How well do first-principles methods describe SrFCl (P4/nmm)?

C12
- calculated, DFT-LDA: 35.9 GPa
- calculated, revPBE+D3(BJ): 22.8 GPa
- calculated, SevenNet-l3i5 (machine-learned potential): 24.66 GPa
- expt.: 29.6 GPa (ultrasonic and Brillouin scattering)

C11
- calculated, SevenNet-l3i5 (machine-learned potential): 83.98 GPa
- calculated, DFT-LDA: 106.3 GPa
- calculated, revPBE+D3(BJ): 80.4 GPa
- expt.: 93.8 GPa (ultrasonic and Brillouin scattering)

Lattice constant a
- calculated, DFT-LDA: 4.027 Å
- expt.: 4.126 Å
- expt.: 4.126 Å (PbFCl type)